DFT results

[r2SCAN] strontium scandium arsenide SrSc3As3 in P21/m, #11 (remark: the magnetic order is undecided): site magnetic moment (max.) = 0.09 μB, net magnetization = 0.06 T, absolute spin polarisation at the Fermi level = 23 %
[r2SCAN] Mn6PbSn intermetallic in P-6m2, #187: site magnetic moment (max.) = 3.99 μB, net magnetization = 0.68 T, absolute spin polarisation at the Fermi level = 11 %, energy of the lowest non-ferromagnetic order relative to the ferromagnetic state = -35 meV per magnetic atom
[r2SCAN] europium yttrium selenide Eu2Y2Se5 in P21/c, #14 (remark: the magnetic order is undecided): site magnetic moment (max.) = 6.84 μB, net magnetization = 0.61 T, absolute spin polarisation at the Fermi level = 99 %, energy of the lowest non-ferromagnetic order relative to the ferromagnetic state = 1 meV per magnetic atom
[r2SCAN] Ni2Pd3Ag intermetallic in P4/mmm, #123 (remark: the magnetic order is undecided): site magnetic moment (max.) = 1.02 μB, net magnetization = 0.00 T, absolute spin polarisation at the Fermi level = 0.00 %, energy of the lowest non-ferromagnetic order relative to the ferromagnetic state = 0.0 meV per magnetic atom
[r²SCAN+rVV10] manganese scandium selenide MnSc2Se4 in C2/m, #12: site magnetic moment (max.) = 4.35 μB, net magnetization = 0.00 T, energy of the lowest non-ferromagnetic order relative to the ferromagnetic state = -18.4 meV per magnetic atom [experiment: MnSc2Se4 (Fd-3m): ordered moment = 3.57 μB (for Mn, 1.25 K, neutron powder diffraction), saturation moment per atom = 0.6786 μB (single crystal, in a saturating field, 0.5 K, pulsed-field magnetization to 23 T)]
[r2SCAN] hexagonal Laves phase ScFe2 in P63/mmc, #194: site magnetic moment (max.) = 2.49 μB, net magnetization = 0.91 T, absolute spin polarisation at the Fermi level = 50 %, energy of the lowest non-ferromagnetic order relative to the ferromagnetic state = 102 meV per magnetic atom [experiment: net moment = 0.773 μB/atom (at 4 K, from magnetisation isotherms, on a powder)]
[r²SCAN+rVV10] iron zinc arsenide Fe3Zn3As4 in P-4m2, #115: site magnetic moment (max.) = 2.99 μB, net magnetization = 0.00 T, energy of the lowest non-ferromagnetic order relative to the ferromagnetic state = -132 meV per magnetic atom
[r²SCAN+U] Co3AuO6 in P63/mmc: site magnetic moment (max.) = 1.03 μB, net magnetization = 0.00 T, absolute spin polarisation at the Fermi level = 0.00 %, energy of the lowest non-ferromagnetic order relative to the ferromagnetic state = -28 meV per magnetic atom
[r²SCAN+U] nickel(II) orthosilicate in Fd-3m, #227: site magnetic moment (max.) = 1.70 μB, net magnetization = 0.00 T, energy of the lowest non-ferromagnetic order relative to the ferromagnetic state = -2 meV per magnetic atom [experiment: Ni2SiO4 (Pnma): ordered moment = 2.03 μB (for Ni, 2 K, neutron powder diffraction)]
[r2SCAN] vanadium nickel hydride V2NiH6 in Immm, #71: site magnetic moment (max.) = 1.29 μB, net magnetization = 0.00 T, absolute spin polarisation at the Fermi level = 0.00 %, energy of the lowest non-ferromagnetic order relative to the ferromagnetic state = -183 meV per magnetic atom
[r²SCAN+rVV10] Cu3Se2 in P-421m (remark: the magnetic order is undecided): site magnetic moment (max.) = 0.11 μB, net magnetization = 0.07 T, absolute spin polarisation at the Fermi level = 22 %, energy of the lowest non-ferromagnetic order relative to the ferromagnetic state = 1.3 meV per magnetic atom
[r2SCAN] barium calcium palladium oxide BaCaPd2O5 in R3, #146: site magnetic moment (max.) = 0.12 μB, net magnetization = 0.00 T, absolute spin polarisation at the Fermi level = 78 %, energy of the lowest non-ferromagnetic order relative to the ferromagnetic state = 6 meV per magnetic atom
[r²SCAN+U] manganese tungsten oxide Mn2WO5 in P-1, #2: site magnetic moment (max.) = 4.11 μB, net magnetization = 0.00 T, energy of the lowest non-ferromagnetic order relative to the ferromagnetic state = -5 meV per magnetic atom
[r²SCAN+U+rVV10] nickel tin oxide Ni3SnO5 in Pc, #7: site magnetic moment (max.) = 1.67 μB, net magnetization = 0.00 T, energy of the lowest non-ferromagnetic order relative to the ferromagnetic state = -94 meV per magnetic atom
[r2SCAN] strontium indium ruthenium oxide SrIn2RuO6 in Pnma, #62: site magnetic moment (max.) = 1.17 μB, net magnetization = 0.00 T, energy of the lowest non-ferromagnetic order relative to the ferromagnetic state = -2 meV per magnetic atom
[r²SCAN+rVV10] cobalt monosulfide in F-43m, #216: site magnetic moment (max.) = 2.11 μB, net magnetization = 0.00 T, energy of the lowest non-ferromagnetic order relative to the ferromagnetic state = -203.7 meV per magnetic atom
[r²SCAN+U+rVV10] AgMnSbO4F2 in P-1: site magnetic moment (max.) = 2.57 μB, net magnetization = 0.00 T, energy of the lowest non-ferromagnetic order relative to the ferromagnetic state = -47 meV per magnetic atom
[r2SCAN] barium bismuth copper fluoride BaBiCuF7 in P1, #1: site magnetic moment (max.) = 0.75 μB, net magnetization = 0.00 T, energy of the lowest non-ferromagnetic order relative to the ferromagnetic state = -14 meV per magnetic atom
[r²SCAN+rVV10] FeSnSe3 in P21/m (remark: the magnetic order is undecided): site magnetic moment (max.) = 3.24 μB, net magnetization = 0.00 T, absolute spin polarisation at the Fermi level = 0.00 %, energy of the lowest non-ferromagnetic order relative to the ferromagnetic state = -243 meV per magnetic atom
[r²SCAN+rVV10] Ni(SCN)2 in C2/m (remark: the magnetic order is undecided): site magnetic moment (max.) = 1.47 μB, net magnetization = 0.21 T, energy of the lowest non-ferromagnetic order relative to the ferromagnetic state = -3 meV per magnetic atom [experiment: ordered moment = 1.75 μB (for Ni, 1.5 K, neutron powder diffraction)]
[r2SCAN] Mn2NiAl3 in P-3m1: site magnetic moment (max.) = 3.15 μB, net magnetization = 0.96 T, absolute spin polarisation at the Fermi level = 28 %, energy of the lowest non-ferromagnetic order relative to the ferromagnetic state = 31 meV per magnetic atom
[r²SCAN+rVV10] NH4CrCl3 in Cc, #9: site magnetic moment (max.) = 3.41 μB, net magnetization = 0.00 T, energy of the lowest non-ferromagnetic order relative to the ferromagnetic state = -23.8 meV per magnetic atom
[r2SCAN] ordered FeGa1.5Al2.5 in C2, #5: site magnetic moment (max.) = 0.86 μB, net magnetization = 0.00 T, absolute spin polarisation at the Fermi level = 0.00 %, energy of the lowest non-ferromagnetic order relative to the ferromagnetic state = -15 meV per magnetic atom
[r²SCAN+U] lithium iron arsenate in Pc, #7: site magnetic moment (max.) = 3.32 μB, net magnetization = 0.00 T, energy of the lowest non-ferromagnetic order relative to the ferromagnetic state = -1.8 meV per magnetic atom
[r2SCAN] iron chromium titanium telluride FeCr2TiTe6 in P-31m, #162 (remark: the magnetic order is undecided): site magnetic moment (max.) = 3.33 μB, net magnetization = 0.10 T, absolute spin polarisation at the Fermi level = 71 %, energy of the lowest non-ferromagnetic order relative to the ferromagnetic state = -31 meV per magnetic atom
[r2SCAN] Mn4Rh3Pt intermetallic in P4/mmm, #123: site magnetic moment (max.) = 3.79 μB, net magnetization = 0.00 T, absolute spin polarisation at the Fermi level = 0.00 %, energy of the lowest non-ferromagnetic order relative to the ferromagnetic state = -14 meV per magnetic atom
[r²SCAN+rVV10] iron indium iridium sulfide FeInIrS5 in C2/m, #12: site magnetic moment (max.) = 3.09 μB, net magnetization = 0.00 T, energy of the lowest non-ferromagnetic order relative to the ferromagnetic state = -169 meV per magnetic atom
[r²SCAN+U] Cu15CoFe2Sc18O39 in P-62m, #189 (remark: the magnetic order is undecided): site magnetic moment (max.) = 3.79 μB, net magnetization = 0.02 T
[r²SCAN+U+rVV10] CoSbF6 in P-1: site magnetic moment (max.) = 2.65 μB, net magnetization = 0.00 T, energy of the lowest non-ferromagnetic order relative to the ferromagnetic state = -17 meV per magnetic atom
[r2SCAN] vanadium iron silicide V2Fe4Si5 in Ibam, #72 (remark: the magnetic order is undecided): site magnetic moment (max.) = 1.67 μB, net magnetization = 0.32 T, absolute spin polarisation at the Fermi level = 25 %, energy of the lowest non-ferromagnetic order relative to the ferromagnetic state = -1 meV per magnetic atom
[r2SCAN] titanium iron arsenide TiFe3As4 in Pm, #6: site magnetic moment (max.) = 2.79 μB, net magnetization = 0.00 T, absolute spin polarisation at the Fermi level = 0.00 %, energy of the lowest non-ferromagnetic order relative to the ferromagnetic state = -47 meV per magnetic atom
[optB86b-vdW] Cu3Te4Cl4 in Fddd, #70 (remark: the magnetic order is undecided): site magnetic moment (max.) = 0.24 μB, net magnetization = 0.04 T